{"formula": "PtCu4Au", "sg": "Immm", "xc": "r²SCAN", "Fermi-level density of states [per eV per atom]": 0.34}
{"formula": "Al1 Ca2 Ge3 Ni4", "sg": "#115", "xc": "r²SCAN", "elastic constant C11 [GPa]": 162, "elastic constant C12 [GPa]": 53.5, "elastic constant C13 [GPa]": 96.0, "elastic constant C33 [GPa]": 146, "elastic constant C44 [GPa]": 54.0, "elastic constant C66 [GPa]": 36.6}
{"formula": "N2 Nb1 Ti4", "sg": "#166", "xc": "r²SCAN", "total magnetic moment per atom [μB per atom]": 0.1}
{"formula": "Mg2 Si2 Y1", "sg": "#123", "xc": "r²SCAN", "bulk modulus B [GPa]": 74}
{"formula": "S5 Sb1 Sr2 Zn1", "sg": "#36", "xc": "HSE", "theoretical energy gap including spin-orbit interaction [eV]": 0.00}
{"formula": "C₃H₇N₃O₄S", "sg": "#14", "xc": "r²SCAN+rVV10", "atomic volume [Å³ per atom]": 9, "observed": "volume 9.39 Å³/atom (130 K, diffraction)"}
{"formula": "ordered Cs₁.₅K₀.₅CrO₄", "sg": "#164", "xc": "r²SCAN", "E_hull [meV atom⁻¹]": 5, "cohesive energy [eV atom⁻¹]": 4.49, "density [g/cc]": 3.91}
{"formula": "N1 Na1 O1 Th1", "sg": "#166", "xc": "r²SCAN+SOC", "valence-band spin-splitting energy [meV]": 0.00, "VB spin-splitting coefficient α [eV Å]": 0.00, "conduction-band spin splitting Δc [meV]": 0.00, "conduction-band spin-splitting coefficient α [eV Å]": 0.00}
{"formula": "Sb3 Se4", "sg": "#12", "xc": "r²SCAN+rVV10", "absorption cross section per unit volume of a small sphere in water from 400 to 700 nm [μm²/μm³]": 11, "absorption cross section per unit volume of a small sphere in water from 700 to 1350 nm [μm²/μm³]": 3.4}
{"formula": "B2 O5 Te1", "sg": "#15", "xc": "r²SCAN+rVV10", "mean atoms-in-molecules (AIM) basin volume for B [Å³]": 1.6, "mean atoms-in-molecules (AIM) basin volume for Te [Å³]": 18.4, "mean atoms-in-molecules (AIM) basin volume for O [Å³]": 16.1}
{"formula": "As1 Mg1 Pd2", "sg": "#63", "xc": "r²SCAN", "As quadrupolar coupling constant CQ (absolute value) [MHz]": 46.3, "highest As NQR frequency [MHz]": 24.2}
{"formula": "Ba2Ag5Zn4", "sg": "C2/m", "xc": "r²SCAN", "energy width ΔE of the hyperbolic window [eV]": 0.00, "⟨ε2^inter⟩ (800–2500 nm)": 42}
{"formula": "Cd2 Th1", "sg": "#191", "xc": "r²SCAN", "elastic constant C11 [GPa]": 135, "elastic constant C12 [GPa]": 46.0, "elastic constant C13 [GPa]": 49.3, "elastic constant C33 [GPa]": 93.4, "elastic constant C44 [GPa]": 38.5}
{"formula": "NpB₄ (neptunium tetraboride)", "sg": "#127", "xc": "r²SCAN", "shortest B–B distance [Å]": 1.64, "shortest Np–B distance [Å]": 2.74}
{"formula": "Mn1 S6 Sc3", "sg": "#146", "xc": "r²SCAN", "theoretical E_CBM − E_VBM in the gapped spin channel [eV]": 1.82}
{"formula": "Al7 La8 Mg1 O24", "sg": "#221", "xc": "r²SCAN", "formation energy [eV atom⁻¹]": -3.5}